First-principles data

Ir4Pt6Ni2CuAu3 [P1], pressurized to 1.5 GPa by BEEF-vdW => average volume per atom 15.2 Å^3/atom
HfRh4In2Si [P4/mmm] by DFT (r2SCAN) => average volume per atom 15.6 Å^3/atom
InGa2Al3As6 [P3m1] by GFN1-xTB (tight binding) => average volume per atom 22.9 Å^3/atom
MgPd4Zn4 [I4/mmm] by DFT-PBEsol => average volume per atom 14.2 Å^3/atom
CrSb2O6 [P42/mnm] by DFT-PBEsol => average volume per atom 11.6 Å^3/atom
C8H16N2O8S2 [P-1], -1% uniaxial strain along [001] by r2SCAN+D3(BJ) => average volume per atom 8.8 Å^3/atom [measured: unstrained C8H16N2O8S2 (P-1): volume = 9.32 Å³/atom (295 K, diffraction)]
Co5Al [P-62m], pressurized to 4 GPa by PET-OMat-S (machine-learned potential) => average volume per atom 10.9 Å^3/atom
BaSrPbF6 [Imm2], -2% uniaxial deformation along [100] by hybrid DFT (HSE06) => average volume per atom 17.8 Å^3/atom
Ca2YSe3 [P-3m1] by r2SCAN+D3(BJ)-ATM => average volume per atom 24.8 Å^3/atom
CaAu4P2 [R-3m] by PET-MAD-S 1.6 (machine-learned potential) => average volume per atom 19.1 Å^3/atom
beryllium diphosphide [P2_1/c], (010) in-plane biaxial strain of -0.5% by DFT (r2SCAN) => average volume per atom 16.1 Å^3/atom
FrAgSnCl2F4 [C2], (001) in-plane biaxial strain of +0.8% by r2SCAN+rVV10 => average volume per atom 24.9 Å^3/atom